Calculated properties

| crystal | space group | case | expt. | functional | theoretical smallest direct gap [eV] |
|---|---|---|---|---|---|
| ZnTe | F-43m | +2.25% biaxial strain in the (111) plane, other dimensions held | unstrained ZnTe (F-43m): band gap 2.26 eV (298 K) | PBEsol | 0.945 |
| NbGaSr2O6 | I4/m | - | band gap 3.8 eV (powder, diffuse reflectance) | r2SCAN | 3.902 |
| BaAl2S4 (barium thioaluminate) | I422 | - | BaAl2S4 (cubic, Pa-3): band gap 4.1 eV | HSE06 | 4.879 |
| Sc2SiGeS6 | R3 | on the lattice of Sc2SiGeSe6 | - | DD-RSH-CAM | 2.752 |